First-principles data

DFT (PBEsol) run on MgZn3S2Se2 (space group No. 156), pressure: 4 GPa finished: lattice constant a = 3.866 Å, lattice constant c = 12.66 Å, density = 4.484 g/cm³, mean distance to the nearest neighbour = 2.327 Å, shortest distance from Mg to its first shell of neighbours = 2.373 Å, longest distance from Mg to its first shell of neighbours = 2.520 Å
DFT (PBE) run on Sc7InN8 (space group C2/m), +1% biaxial strain in the (010) plane, other dimensions held finished: calculated smallest direct gap = 0.478 eV
DFT (PBEsol) run on cubic perovskite KMnF3, AFM stacking of FM (111) layers finished: largest spin moment on one atom = 4.070 μB, energy relative to the ferromagnetic start = -87.38 meV per Mn atom [lab value: KMnF3 (perovskite, Pm-3m): ordered moment 5.1 μB (for Mn, neutron diffraction)]
DFT (PBE) run on CrTeO6 (space group No. 31), constrained to the MoTeO6 lattice (remark: doubtful) finished: density of states within about 0.4 eV of the Fermi level = 0.339 states/eV per atom
PBE+D3(BJ) run on SrHgPBr (space group No. 25), -1% uniaxial deformation along [010] finished: volume = 28.9 Å³ per atom
DFT (PBEsol) run on RbK5I6 (space group No. 12) finished: hole mass (harmonic mean over directions) = 0.989 m_e, shear modulus (Hill average) = 6.03 GPa, Young's modulus (Hill average) = 15.54 GPa
r2SCAN meta-GGA run on LiInCl4, sheet finished: electron affinity = 4.39 eV
HSE06 hybrid DFT run on Sc2Ge2Te5 (space group No. 164), (10-10) biaxial strain, ε = -0.8% finished: calculated smallest direct gap = 0.976 eV
r²SCAN+rVV10 run on BP (space group No. 187) finished: volume = 16.3 Å³ per atom [lab value: BP (F-43m): volume 11.77 Å³/atom (diffraction)]
DFT (PBEsol) run on YLuSe2F2 (space group No. 166), (0001) biaxial strain, ε = +0.8% finished: mean electron effective mass = 0.52 electron masses
DFT (PBEsol) run on NbMoRu2 (space group No. 123), (100) biaxial strain, ε = +1.5% finished: lowest optical phonon at the zone centre (negative if imaginary) = 109.2 cm⁻¹
PBE+D3(BJ) run on SbSeS (space group No. 12), pressure: 1 GPa finished: longest distance from Se to its first shell of neighbours = 2.808 Å, change in volume = -2.948 %